Benchmark for Cs3CeF6 (Fm-3m)

Lattice constant a: calculated: PBE 10.3 Å | lab: 9.93 Å (diffraction)
Volume: calculated: PBE 27.35 Å³/atom; r2SCAN+U 26.35 Å³/atom; SevenNet-l3i5+D3(BJ) (machine-learned potential) 26.36 Å³/atom; r2SCAN 26.3 Å³/atom | lab: 24.48 Å³/atom (diffraction)